Calculated properties

MnMo$_{2}$TiV$_{4}$ [Pmmn], -1.6% biaxial strain parallel to (001) | GGA-PBEsol | volume: 13 Å³/atom
Co$_{2}$GePd$_{2}$Si [P4mm] | SevenNet-l3i5 (machine-learned potential) | volume: 14 Å³/atom
CaOF [C2/m] | r²SCAN | volume: 13 Å³/atom
CO$_{2}$ [P4$_{2}$/mnm], under 1 GPa pressure | r2SCAN+D3(BJ) | volume: 13 Å³/atom; vs experiment: CO2 (Pa-3) at ambient pressure: volume 14.82 Å³/atom (150 K, diffraction)
In$_{2}$NiPd [Pmm2], +0.5% biaxial strain parallel to (001) | MACE-MPA-0 (machine-learned potential) | volume: 17 Å³/atom
Au$_{2}$In$_{2}$Mg$_{2}$Sr [R$\bar{3}$m] | HSE | volume: 25 Å³/atom
Se$_{2}$Ti [R$\bar{3}$m], +1.6% biaxial strain parallel to (0001) | r2SCAN+D3(BJ) | volume: 23 Å³/atom; vs experiment: unstrained Se2Ti (P-3m1): volume 21.60 Å³/atom (diffraction)
Ca$_{2}$HfIr$_{4}$Nb$_{3}$ [C222], under 2 GPa pressure | PET-OMat-S (machine-learned potential) | volume: 21 Å³/atom
CdSe [P6$_{3}$/mmc], starting model isostructural with NiAs | r2SCAN+D3(BJ) | volume: 23 Å³/atom; vs experiment: CdSe (P63mc): volume 28.05 Å³/atom (diffraction)
Ag$_{2}$GeHgOSTe$_{2}$ [P1], -0.5% biaxial strain parallel to (001) | r²SCAN (remark: doubtful: it relaxed to a cell whose proportions differ from the given one's by over 8%) | volume: 24 Å³/atom
CuAl2-type FeGe$_{2}$, [001] axis strained uniaxially by -1.5% | PET-OMat-S (machine-learned potential) | volume: 14 Å³/atom
ClNO [Pnma], under 3 GPa pressure | HSE06+D3 | volume: 16 Å³/atom
CoFeMnPt [Imm2], [100] axis strained uniaxially by -2.4% | HSE (remark: doubtful: it relaxed to a cell whose proportions differ from the given one's by over 8%) | volume: 14 Å³/atom
Cd2SeTe [P-4m2], +2% uniaxial strain along [100] | CHGNet 0.3.0+D3(BJ) (machine-learned potential) | volume: 32 Å³/atom
CdN$_{2}$Si [R$\bar{3}$m] | revTPSS | volume: 15 Å³/atom
O$_{2}$Pb [Fm$\bar{3}$m] | HSE | volume: 12 Å³/atom; vs experiment: O2Pb (P42/mnm): volume 13.88 Å³/atom (diffraction)